First-principles data

Within PET-OMat-S (machine-learned potential), GeLi₂PbS₃Se [Cc, No. 9] is found to have a volume per atom of 22 Å³ per atom.
Within PET-MAD-S 1.6 (machine-learned potential), ScIn3S6 [R-3] is found to have a volume per atom of 22 Å³ per atom.
Within r2SCAN+D3(BJ), AsCuO₄ [C2/m, No. 12] is found to have a volume per atom of 10 Å³ per atom.
Within PET-OMAD-S (machine-learned potential), B2 GaRu (-0.75% biaxial strain in the (001) plane) is found to have a volume per atom of 13 Å³ per atom. Experiment gives unstrained GaRu (Pm-3m) a volume of 13.64 Å³/atom (diffraction).
Within PBEsol, Cu₆F₈Sr [R3̄, No. 148] is found to have a volume per atom of 12 Å³ per atom.
MnPSr [P4/nmm, No. 129] (at 4.5 GPa) was studied in LDA, where its volume per atom equals 19 Å³ per atom.
AsB₇N₃P₃ [Imm2, No. 44] (at 12 GPa) was studied in GFN1-xTB (tight binding), where its volume per atom equals 9 Å³ per atom.
AuAlTi2O6 [P4/mmm] (at 6 GPa) was studied in HSE06, where its volume per atom equals 11 Å³ per atom.
Within MACE-MPA-0 (machine-learned potential), Al₂BIn₃P₆ [P3m1, No. 156] is found to have a volume per atom of 22 Å³ per atom.
Within CHGNet 0.3.0 (machine-learned potential), Bi₄CoP₄Rh₃ [P1, No. 1] (-3% biaxial strain in the (100) plane) is found to have a volume per atom of 20 Å³ per atom.
Mg₅STe₅Zn [P3m1, No. 156] was studied in PBEsol, where its volume per atom equals 30 Å³ per atom.
Within r2SCAN, Al₂CoFe₂Ga₂ [Fmmm, No. 69] (-4.5% biaxial strain in the (001) plane) is found to have a volume per atom of 12 Å³ per atom.
Ni2CuIn4 [R-3m] was studied in MACE-MPA-0 (machine-learned potential), where its volume per atom equals 19 Å³ per atom.
As₂Ga₄NP [R3m, No. 160] (at 2.5 GPa) was studied in mBEEF, where its volume per atom equals 19 Å³ per atom.
Within BLYP, CdO₂S₂Sr₂Zn [P3m1, No. 156] is found to have a volume per atom of 22 Å³ per atom.
Sr2IrGe [R3m] was studied in PBEsol, where its volume per atom equals 32 Å³ per atom.
F₆NbZn [Fm3̄m, No. 225] (-1.5% biaxial strain in the (001) plane) was studied in vdW-DF-C09, where its volume per atom equals 15 Å³ per atom.
Y4FeZn3 [P4/mmm] was studied in r2SCAN, where its volume per atom equals 22 Å³ per atom.
Within HSE06, Nb₇Ta₂ [C2/m, No. 12] is found to have a volume per atom of 18 Å³ per atom.
Lu2CuO4 [I4/mmm] was studied in r2SCAN-L, where its volume per atom equals 12 Å³ per atom.
Within MACE-MPA-0 (machine-learned potential), In2Ga3As5 [Imm2] (+3% biaxial strain in the (001) plane) is found to have a volume per atom of 27 Å³ per atom.
Within PBEsol, Au₃La₂Pd₂ [C2/m, No. 12] (+0.75% biaxial strain in the (010) plane) is found to have a volume per atom of 21 Å³ per atom.
BaPbSnO4 [Cmc21] was studied in r2SCAN, where its volume per atom equals 16 Å³ per atom.
Within MACE-MPA-0 (machine-learned potential), CoNb₄Ni₃Si₄ [Pm, No. 6] is found to have a volume per atom of 14 Å³ per atom.